When Ti<sub>2</sub>InC MAX phase is calculated with PET-MAD, Reuss's bound at 300 K, on a structure that the potential relaxed and DFT didn't, the B<sub>0</sub> is 130 GPa. Experimentally, Ti2InC (P63/mmc) has a bulk modulus of 148 GPa (MAX phase).
We ran BEEF-vdW on chalcopyrite ZnGeP<sub>2</sub> (remark: without LO-TO splitting) and found that its highest optical phonon frequency at Γ is 372 cm^-1. In experiments on it, the highest zone-centre phonon is 399 cm⁻¹ (optical phonon spectroscopy).
We ran optB88-vdW on eta-AuSn<sub>4</sub> [Ccce] and found that its mean atomic volume is 26.4 Å3/atom. When AuSn4 (Aea2) is measured, the volume is 24.84 Å³/atom (diffraction).
We ran r2SCAN+D3 on γ'-MoC and found that its C33 is 502 GPa, its C44 is 160 GPa and its C66 is 192 GPa.
We ran PET-OMat, Reuss's bound at 300 K, on a structure that the potential relaxed and DFT didn't on Ni and found that its B<sub>0</sub> is 192 GPa. In experiments on it, the bulk modulus is 180 GPa (fcc).
We ran DD-RSH-CAM with spin-orbit coupling on CsGeI<sub>3</sub> [R3m] (using the r2SCAN-rVV10 relaxed structure) and found that its calculated band gap E<sub>g</sub> is 1.21 eV. Measurements on CsGeI3 (R3m) find a band gap of 1.6 eV.
We ran HSE06+D3 on orthorhombic KCN [Pmmn] and found that its mean atomic volume is 21.8 Å3/atom.
We ran AM05 on the lithium zinc tin selenide Li<sub>2</sub>ZnSnSe<sub>4</sub> [Pc] and found that its lattice parameter along the a axis is 6.727 Å, its lattice constant b is 7.062 Å, its c-axis lattice parameter is 10.747 Å and its β angle is 128.71 °. In the lab, it shows a = 6.685, b = 7.03 Å (single crystal, 296 K, single-crystal X-ray diffraction, on the paper's own axes).